Computed values

Calculations on triclinic CsHS2O7 (P-1, no. 2) with HSE06 yield an a of 5.500 Å, a lattice parameter b of 8.172 Å, a cell length c of 9.063 Å, a mass per unit volume of 2.724 g/cc, an average nearest-neighbor distance ⟨dNN⟩ of 1.525 Å and a min. internuclear distance of 1.012 Å. In the lab, it shows a = 5.376, b = 7.847, c = 8.679 Å (crystal structure determination, on the paper's own axes).

With HSE06, we obtain for Se(P) in orthorhombic IrPTe (Pca21, no. 29) (sublattice concentration 1/8) a theoretical widest gap in the density of states around EF of 1.006 eV and a theoretical gap between the highest occupied and lowest unoccupied levels of 0.000 eV.

With r²SCAN, we obtain for v(Rh)^{×} (site 1 of 3) in tetragonal Sr2IrRh4Sb3 (P-4m2, no. 115) (30 atoms per supercell, pure elements as reference) a defect formation enthalpy ΔHf of 1.2 eV.

Calculations on v(Sc)^{×} (site 2 of 2) in tetragonal Sc3Pd12Sn (P4/mmm, no. 123) (supercell of 32 atoms) with GGA-PBEsol yield an electronic DOS in a window of about ±0.4 eV centered on the Fermi energy of 0.747 states/eV per atom.

With GGA-PBEsol, we obtain for Ti5Nb3N8 (P-1) an electronic DOS in a window of about ±0.4 eV centered on the Fermi energy of 0.441 states/eV per atom.

With TM, we obtain for full-Heusler FeCo2Ga an electronic DOS in a window of about ±0.4 eV centered on the Fermi energy of 0.343 states/eV per atom, a spin polarization P close to the Fermi level of 26.11 % and a maximum spin magnetic moment on a single atom of 2.746 μ_B.

Calculations on Si substituting for As (site 3 of 3) in Al5BN3As3 (P3m1) (1 in 12) with MACE-MPA-0 (machine-learned potential) yield a ΔE_sub of 1.0 eV.

With SevenNet-l3i5 (machine-learned potential), we obtain for C(B) in tetragonal LaCoBN (P4/nmm, no. 129) (sublattice concentration 1/8) a ΔE_sub of 1.4 eV.

With r²SCAN, we obtain for orthorhombic MnFeCo2As2 (Pmc21, no. 26) a volume of 13 Å^3/atom.

With HSE06, we obtain for Cs4Sn3PbBr12 (I4/m) a theoretical bandgap of 1.5 eV.

With HSE12, we obtain for trigonal ordered Hf1.5Ti0.5CS (P3m1, no. 156) an electronic DOS in a window of about ±0.4 eV centered on the Fermi energy of 0.173 states/eV per atom.

With r2SCAN+D4, we obtain for v(N)^{×} (site 1 of 8) in monoclinic ordered In0.75Ga0.125Al0.125N (Pm, no. 6) (32 atoms per supercell, pure elements as reference) (remark: doubtful: it includes the strain energy of another functional's geometry) a defect formation enthalpy ΔHf of 2.7 eV.

Calculations on Cd substituting for Cu (next to 1 Co, 1 Cu and 6 Sn) in CoAu2Cu3Sn6 (P3m1) (1 in 9) with r2SCAN+rVV10 (remark: doubtful: it includes the strain energy of another functional's geometry) yield a ΔE_sub of 0.4 eV.

Calculations on Sb(P) (site 1 of 2) in triclinic SrV2P4O14 (P-1, no. 2) (sublattice concentration 1/8) with r²SCAN yield a net spin magnetic moment per cell of 8 μ_B and a maximum spin magnetic moment on a single atom of 1.861 μ_B.

Calculations on Pt(Rh) in triclinic Y3RhSi3 (P-1, no. 2) (sublattice concentration 1/4) with MACE-MPA-0 (machine-learned potential) yield a ΔE_sub of -0.3 eV.

With optPBE-vdW, we obtain for tetragonal CuO (copper monoxide) (I4/m, no. 87) an electronic DOS in a window of about ±0.2 eV centered on the Fermi energy of 0.561 states/eV per atom.